[HSE06] InAl4P4As (space group R3m, No. 160), (11-20) facet, d_slab = 5.9 Å: ionization potential = 5.9 eV
[rMS-RPBEl] Ga7P2As4Sb (space group Cm, No. 8), Ga_As^0 center (site 4 of 4), 42-atom supercell, referenced to the pure elements (remark: doubtful: it includes the strain energy of another functional's geometry): ΔEf = 2.0 eV
[vdW-DF2] Sr4SbAsBr2 (space group I-4m2, No. 119): incompressibility = 29 GPa
[HSE06] RbMgBi intermetallic (space group P4/nmm, No. 129), (1 0 0) facet, d_slab = 4.9 Å: calculated VBM–CBM gap = 1.2 eV
[HISS] epsilon-indium monoselenide (space group P-6m2, No. 187): calculated widest DOS gap near the Fermi level EF = 1.474 eV, calculated energy gap between occupied and unoccupied states = 1.474 eV; vs expt.: band gap = 1.31 eV (4 K, near-band-edge photoluminescence peak)
[r2SCAN] strontium iridium gallium silicide Sr2Ir2GaSi (space group P4mm, No. 99), Ir_Ga^0 center, 24-atom simulation cell: near-Fermi-level density of states (DOS, window half-width ≈ 0.4 eV) = 0.395 states/eV per atom
[PBEsol] BaCaGa (space group P4/nmm), (101) surface, 4.3 Å film: near-Fermi-level density of states (DOS, window half-width ≈ 0.2 eV) = 1.495 states/eV per atom
[PBEsol] FeCoGa2 intermetallic (space group P4/mmm, No. 123): near-Fermi-level density of states (DOS, window half-width ≈ 0.4 eV) = 0.858 states/eV per atom, spin polarization P close to the Fermi level = -21.99 %, largest on-site spin moment = 0.406 Bohr magnetons
[HSE06] Ba2Sr3Ga5Sn (space group P-6m2), neutral Ba interstitial, 33-atom cell: near-Fermi-level density of states (DOS, window half-width ≈ 0.4 eV) = 0.234 states/eV per atom
[LDA] TaHf2S4TeSe (space group Cm) (remark: doubtful: it includes the strain energy of another functional's geometry): enthalpy of formation = -1.2 eV per atom
[r2SCAN] YNiSiN (space group P4/nmm, No. 129), (1 0 0) facet, d_slab = 5.4 Å: workfunction = 3.4 eV
[r2SCAN] NbMo5 intermetallic (space group C2/m, No. 12): volume = 16 Å³ per atom
[PBEsol] rubidium rhenium chloride Rb2ReCl6 (space group Fm-3m, No. 225), (1 1 1) facet, d_slab = 11.5 Å (remark: not the ground state): magnetization M = 0.3 Bohr magnetons per atom
[r2SCAN] Ba7Sr4Ca, (10-10) film, about 12 Å thick (on the ordered crystal's own axes), with Eu for the outermost Ba (remark: doubtful: the cells may differ in a second way, such as a distortion that only some of them made, so their differences needn't come from the stated change): workfunction = 2.7 eV
[MACE-MPA-0 (machine-learned potential)] chromium zirconium tantalum carbide CrZrTaC3 (space group Imm2, No. 44): volume = 11 Å³ per atom
[HSE06] calcium cobalt palladium germanide CaCoPdGe2 (space group I-4m2, No. 119), (1 0 0) facet, d_slab = 4.1 Å (remark: doubtful): workfunction = 4.1 eV